Computed values

We ran DFT (r2SCAN) on RuPt2Li (space group P4/mmm, tetragonal) and found that its ρ(300 K) is 14.8 μΩ·cm. We ran DFT (r2SCAN) on Ti2As (space group P-62m, hexagonal) (remark: doubtful) and found that its ρ(300 K) is 262.8 μΩ·cm. We ran DFT (r2SCAN) on Ta2Nb2CN (space group P-3m1, trigonal) (on the lattice of Ta2Mo2CN) and found that its ρ(300 K) is 16.5 μΩ·cm. When MgSc2In (space group Fm-3m, cubic) is calculated with DFT (r2SCAN), the ρ(300 K) is 24.9 μΩ·cm. When HfNb2Mo3 (space group Amm2, orthorhombic) is calculated with DFT (r2SCAN), the ρ(300 K) is 14.8 μΩ·cm. We ran DFT (r2SCAN) on HfIr2In (space group P4/mmm, tetragonal) and found that its ρ(300 K) is 8.3 μΩ·cm. When T′-La2CuO4 (space group I4/mmm) (+2% biaxial strain in the (001) plane) is calculated with DFT (r2SCAN), the ρ(300 K) is 55.2 μΩ·cm. When ScTaMo4 (space group F-43m, cubic) is calculated with DFT (PBEsol), the ρ(300 K) is 14.3 μΩ·cm. We ran DFT (PBEsol) on CaRuCoSi2 (space group I-4m2) and found that its ρ(300 K) is 22.3 μΩ·cm. When Zr6CuIn (space group Pm-3, cubic) is calculated with DFT (PBEsol), the ρ(300 K) is 48.7 μΩ·cm. When WP (space group I4_1md, tetragonal) is calculated with DFT (PBEsol), the ρ(300 K) is 25.6 μΩ·cm. As measured, WP (orthorhombic MnP-type (B31), Pnma) has a resistivity of 40 μΩ cm (single crystal, 295 K, four-probe resistivity). We ran DFT (r2SCAN) on ScTaAg (space group P4/nmm, tetragonal) and found that its ρ(300 K) is 22.1 μΩ·cm. When MgYCu2Ga2 (space group P-3m1, trigonal) is calculated with DFT (PBEsol), the ρ(300 K) is 19.1 μΩ·cm. We ran DFT (PBEsol) on VW2CN2 (space group Amm2, orthorhombic) and found that its ρ(300 K) is 17.2 μΩ·cm. We ran DFT (PBEsol) on Hf2ZrAl (space group P4/mmm) and found that its ρ(300 K) is 32.2 μΩ·cm. We ran DFT (r2SCAN) on HfNiP (space group P6_3/mmc, hexagonal) and found that its ρ(300 K) is 30.1 μΩ·cm. When ZrTa2Mo (space group P4/mmm, tetragonal) is calculated with DFT (r2SCAN), the ρ(300 K) is 32.9 μΩ·cm. We ran DFT (PBEsol) on CaAg2In (space group Fm-3m, cubic) (on the lattice of YAg2In) and found that its ρ(300 K) is 17.6 μΩ·cm. When rutile-type RuO2 (+1.8% shear strain between [110] and [001]) is calculated with DFT (PBEsol), the ρ(300 K) is 39.4 μΩ·cm. In the lab, unstrained RuO2 (P42/mnm) shows a resistivity of 35 μΩ cm. We ran DFT (PBEsol) on NiPdIn4 (space group P4/mmm, tetragonal) and found that its ρ(300 K) is 5.9 μΩ·cm. We ran DFT (r2SCAN) on CaIrGaZn (space group R3m, rhombohedral) and found that its ρ(300 K) is 29.9 μΩ·cm. We ran DFT (PBEsol) on TaMo2Si6 (space group C222, orthorhombic) and found that its ρ(300 K) is 44.3 μΩ·cm. When HfNbPd (space group P4/nmm) (on the lattice of HfNbAg) is calculated with DFT (r2SCAN), the ρ(300 K) is 32.7 μΩ·cm. We ran DFT (r2SCAN) on PdAuNiSn (space group P3m1, trigonal) (on the lattice of InAuNiSn) and found that its ρ(300 K) is 18.6 μΩ·cm.